When Ta3W2C5 (C2/m) is calculated with optB88-vdW, the computed E_gap is 0.0 eV. When RbScTa2O6 (I-42m) is calculated with PBEsol, the E_form is -2.6 eV per atom. When MgF2 (Imma) (initial space group C2/m) is calculated with HSE06@PBE, the computed E_gap is 8.6 eV. In the lab, MgF2 (P42/mnm) shows an optical gap of 11.8 eV (single crystal, approximate one-photon absorption edge). We ran PBE on NaNdS2 (R-3m) (ε_biax = +1% in the (0001) plane, all other strains zero) and found that its maximum atom-resolved spin moment is 3.023 Bohr magnetons, its strain energy per atom is 1.733 meV atom⁻¹ and its half-trace of the in-plane stress tensor (compression negative) is 1.112 GPa. When K2CaC2O6 (R-3m) is calculated with PBE, the lattice parameter along the a axis is 5.444 angstrom, the c-axis length is 18.57 angstrom, the crystallographic density Dx is 2.490 g cm⁻³, the mean nearest-neighbour distance is 1.680 angstrom, the minimum first-shell coordination distance d_min of Ca is 2.344 angstrom and the longest Ca bond length in the first coordination shell is 2.344 angstrom. Measurements on it find a = 5.38, c = 18.12 Å (X-ray diffraction) and a density of 2.61 g/cm³ (buetschliite). We ran PBE on Ni3Cu3Sn2 (Pm) (pressurized to 3 GPa) and found that its lattice parameter along the a axis is 5.323 angstrom, its lattice parameter b is 4.293 angstrom, its c-axis length is 5.368 angstrom, its crystallographic density Dx is 9.340 g cm⁻³, its mean nearest-neighbour distance is 2.565 angstrom and its minimum first-shell coordination distance d_min of Ni is 2.559 angstrom. We ran SevenNet-0+D3(BJ) (machine-learned potential) on MgCdGa4O8 (F-43m) (under biaxial strain of +2% in the (001) plane) and found that its mean atomic volume is 11 Å³ per atom. When Cs2CaV4O12 (P4/mmm) is calculated with TPSS, the computed direct band gap is 2.493 eV. When Ti3NbAl2C2 (P-6m2) is calculated with PBEsol (remark: doubtful: it includes the strain energy of another functional's geometry), the E − E(P3m1 ordering) is -0.245 meV atom⁻¹. When a freestanding sheet of NbWReS6 is calculated with r2SCAN, the computed direct band gap is 1.493 eV. When ZnMn2Se4 (Fd-3m) (ε_biax = -1.5% in the (001) plane, all other strains zero) is calculated with CHGNet 0.3.0 (machine-learned potential), the strain energy per atom is 3.524 meV atom⁻¹ and the half-trace of the in-plane stress tensor (compression negative) is -1.922 GPa. We ran PBEsol on monoclinic NaOH (P21/m) (+2% biaxial strain in the (001) plane, other dimensions held) and found that its strain energy per atom is 2.176 meV atom⁻¹ and its half-trace of the in-plane stress tensor (compression negative) is 1.987 GPa. We ran revPBE on B2 LiMg (pressurized to 3 GPa) and found that its electronic density of states near the Fermi level (within about 0.2 eV) is 0.404 states/eV per atom and its average band velocity magnitude at EF is 9.282 10⁵ m/s. When FeCo2 (P-3m1) is calculated with MS2, the electronic density of states near the Fermi level (within about 0.2 eV) is 0.751 states/eV per atom, the average band velocity magnitude at EF is 3.666 10⁵ m/s, the spin polarization P close to the Fermi level is -60.16 % and the maximum atom-resolved spin moment is 2.680 Bohr magnetons. We ran LDA on Ba2ZrSnO6 (Fm-3m) (pressurized to 6 GPa) and found that its mean atomic volume is 14 Å³ per atom. When Co4NiSi10 (R-3m) (under biaxial strain of -1.5% in the (10-10) plane) is calculated with PBE, the electronic density of states near the Fermi level (within about 0.4 eV) is 0.286 states/eV per atom, the strain energy per atom is 5.585 meV atom⁻¹ and the half-trace of the in-plane stress tensor (compression negative) is -4.643 GPa. We ran r2SCAN on PdAuBi8 (C222) (under biaxial strain of -2% in the (100) plane) and found that its longest Au bond length in the first coordination shell is 3.072 angstrom and its perpendicular strain ε⊥ along the (100) normal is 2.188 %. When a freestanding sheet of BiSBr is calculated with r2SCAN, the conduction band minimum below the vacuum level is 5.0 eV. When AlB5N6 (Cm) is calculated with LDA (remark: doubtful: it includes the strain energy of another functional's geometry), the E_form is -1.5 eV per atom. We ran PBEsol on NbMnIrNi (Pmm2) (+0.5% uniaxial strain parallel to [100]) and found that its longest Mn bond length in the first coordination shell is 2.747 angstrom and its mean transverse normal strain is -0.114 %. We ran LDA on ordered PbS0.5Se0.5 (Pmm2) and found that its harmonic average of the effective mass of holes over crystal directions is 0.118 mₑ. When Mo4IrPt2Ag (Pmm2) is calculated with r2SCAN, the E_form is -0.1 eV per atom. We ran r2SCAN on Hg3Cd3STe5 (Pmmm) (fixed Pb3Cd3STe5 cell) (remark: doubtful) and found that its electronic density of states near the Fermi level (within about 0.4 eV) is 0.390 states/eV per atom. When Li2InPb (Fm-3m) (under biaxial strain of +3% in the (001) plane) is calculated with PBE, the strain energy per atom is 3.998 meV atom⁻¹ and the half-trace of the in-plane stress tensor (compression negative) is 0.912 GPa.